When LiSr₂Ni₃ in No. 194 (spin polarization neglected) is calculated with r²SCAN, the elastic shear modulus is 17 GPa and the E-modulus is 41 GPa. We ran r²SCAN on UCuAsN in P4/nmm and found that its energy release (−ΔE) for reaction with water ice is 0.94 eV per molecule. When PdPt2I6 in P-1 is calculated with HSE, the calculated smallest direct band-gap energy Eg,dir is 1.73 eV. When Cs₂NiFeO₄ in No. 82 is calculated with r2SCAN+U, the maximum on-site magnetic moment is 3.61 Bohr magnetons, the net magnetization is 0.16 T and the lowest energy among non-FM spin configurations, referenced to FM is -423 meV per magnetic atom. When RbNiF₄ in No. 123 is calculated with r2SCAN+U, the enthalpy of formation is -2.3 eV atom⁻¹. When Ti₂PtCu in No. 139 is calculated with r²SCAN, the enthalpy of formation is -0.5 eV atom⁻¹. We ran r2SCAN+U+rVV10 on Rb₅Fe₃Cl₁₂ in No. 1 and found that its enthalpy of formation is -1.7 eV atom⁻¹. When NaMnPd₂O₆ in No. 12 is calculated with r2SCAN+U, the crystal density is 4.82 g/cm3. We ran GGA-PBE on CaMnAs in P4/nmm and found that its crystal density is 4.74 g/cm3, its ΔE vs. competing phases is 131 meV/atom, its cohesive energy per atom is 3.53 eV atom⁻¹ and its DOS at the Fermi level is 0.43 per eV per atom. We ran r2SCAN+rVV10 on KFeF4 in Cmcm and found that its enthalpy of formation is -2.9 eV atom⁻¹. We ran PBE0 on scheelite-type BaWO4 in I41/a and found that its net spin moment is 0.0 μB/atom. When MnS (manganese(II) sulfide) in No. 194 is calculated with r2SCAN+rVV10, the net spin moment is 0.0 μB/atom. We ran r2SCAN+U on NaFeF4 in R-3 and found that its crystal density is 3.26 g/cm3 and its ΔE vs. competing phases is 24 meV/atom. Experimentally, NaFeF4 (NaNbO2F2 type, P21/c) has a density of 3.28 g/cm³ (single crystal, measured density). When Li₃Ga₂ in No. 166 is calculated with GGA-PBE, the cell volume per atom is 15 Å3/atom. In the lab, Li3Ga2 (R-3m) shows a volume of 15.30 Å³/atom (diffraction). When TiNiSi-type MnCoGe is calculated with r²SCAN, the elastic shear modulus is 65 GPa and the E-modulus is 170 GPa. We ran GGA-PBE on Ce2CoIn8 in P4/mmm and found that its elastic shear modulus is 37.3 GPa and its E-modulus is 93 GPa. When KFeTe₂ in No. 122 is calculated with r2SCAN+rVV10, the maximum on-site magnetic moment is 3.43 Bohr magnetons, the net magnetization is 0.00 T and the lowest energy among non-FM spin configurations, referenced to FM is -301 meV per magnetic atom. We ran HSE on Hf₃Ta₂O₁₁ in No. 14 and found that its enthalpy of formation is -3.3 eV atom⁻¹. We ran r2SCANh on KZnAs in No. 194 and found that its calculated smallest direct band-gap energy Eg,dir is 1.30 eV and its crystal density is 3.79 g/cm3. When GdSeF in No. 129 is calculated with r²SCAN, the bulk elastic modulus is 98 GPa. We ran r²SCAN on Cs₂AgTaSe₄ in No. 5 and found that its net spin moment is 0.0 μB/atom. When Sc₂MoCo₃Sb₃ in No. 156 is calculated with GGA-PBE, the enthalpy of formation is -0.5 eV atom⁻¹. We ran r²SCAN on TiMoNi₂B₂ in No. 31 and found that its bulk elastic modulus is 273 GPa. When BaMgSn in No. 129 is calculated with r²SCAN, the enthalpy of formation is -0.7 eV atom⁻¹.